DFT results

## Sr₂Pb in Pnma, no. 62
r2SCAN results
volume: 39.1 Å³ per atom
expt.: volume = 38.47 Å³/atom (diffraction)

## Cs₂Rb₂KTlCd₂Ga₂Se₈ in P2₁, no. 4
r2SCAN results
volume: 33.2 Å³ per atom

## Ba₂Sr₂Bi₃SnO₁₂ in R-3, no. 148
r2SCAN+rVV10 results
volume: 15.4 Å³ per atom

## cadmium germanium phosphide in Pna2₁, no. 33
r2SCAN results
volume: 22.5 Å³ per atom
expt.: CdGeP2 (I-42d): volume = 22.15 Å³/atom (diffraction)

## Hf3TiSi4O16 in P-4m2
HSE06 results
volume: 10.5 Å³ per atom

## LiMgNiBi in F-43m, no. 216
HSE06 results
volume: 16.7 Å³ per atom

## TlCuCdS₂ in I-4m2, no. 119
r2SCAN results
volume: 22.4 Å³ per atom

## ZnAl₂SnN₄ in I-4, no. 82
r2SCAN results
volume: 11.8 Å³ per atom